Calculated properties

delta-Sb2Te, (0001)-plane biaxial strain: -1% by PBE+D3(BJ) (remark: doubtful) -> density of states N(E) averaged over approximately E_F ± 0.2 eV 0.099 states/eV per atom
La2FeAlO6 (P4/mmm), at 5 GPa by PBE (remark: doubtful) -> max. atomic spin moment m_s 2.092 μB
PbTiO3 (P4mm), +3.6% biaxial strain in the (001) plane, other dimensions held by vdW-DF-C09 (remark: without LO-TO splitting) -> highest Γ-point phonon frequency 585 cm⁻¹ [measured: unstrained PbTiO3 (tetragonal perovskite, P4mm): highest zone-centre phonon = 626.8 cm⁻¹ (ceramic, 300 K, unpolarised Raman)]
GaAl2BN4 (#156) by MACE-MPA-0 (machine-learned potential) -> minimum optical phonon frequency ω_min at the Γ point (imaginary modes negative) 119.7 cm⁻¹
ordered Ta0.5Nb0.5Ru3 (#123) by WC -> density of states N(E) averaged over approximately E_F ± 0.2 eV 1.165 states/eV per atom
Sn3N4 (#220) by PET-OMat-S (machine-learned potential) -> mean atomic volume 15.3 Å^3/atom
TiSi2O6 (#21), under an applied pressure of 2 GPa by PBEsol -> mean atomic volume 15.5 Å^3/atom
ordered Cd0.5Zn0.5Se0.5Te0.5 (#25), -2.4% biaxial strain parallel to (100), zero out-of-plane strain by Stillinger-Weber (force field) (remark: without LO-TO splitting) -> highest Γ-point phonon frequency 312 cm⁻¹
Cs2V2Sb2O7 (#164) by PBE+U -> ΔE_f -2.09 eV per atom
alpha-CsPbI3 (Pm-3m) by SCAN -> electron effective mass 0.17 m_0
ordered Si0.5Ge0.5 (#8), +1.5% strain applied along the [100] axis by PBEsol -> strain-induced change in total energy 2.000 meV/atom, uniaxial normal stress (compression negative) 1.961 GPa
Ti2TaAl3 (#47), (100)-plane biaxial strain: +3% by EAM (force field) (remark: doubtful: it relaxed to a cell whose proportions differ from the given one's by over 8%) -> mean atomic volume 18.4 Å^3/atom
AgCrS2 (#160), +2% strain applied along the [0001] axis by PBE+U -> magnetic moment 0.75 μB per atom
BaNbMnP2 (#119) by PBE -> magnetic moment 0.42 μB per atom
HfSiC2 (#156) by PBEsol -> electron effective mass 0.65 m_0
tetragonal AgGaS2, under an applied pressure of 1 GPa by BLYP -> calculated E_g^dir 0.778 eV [measured: AgGaS2 (chalcopyrite, I-42d) at ambient pressure: band gap = 2.55 eV]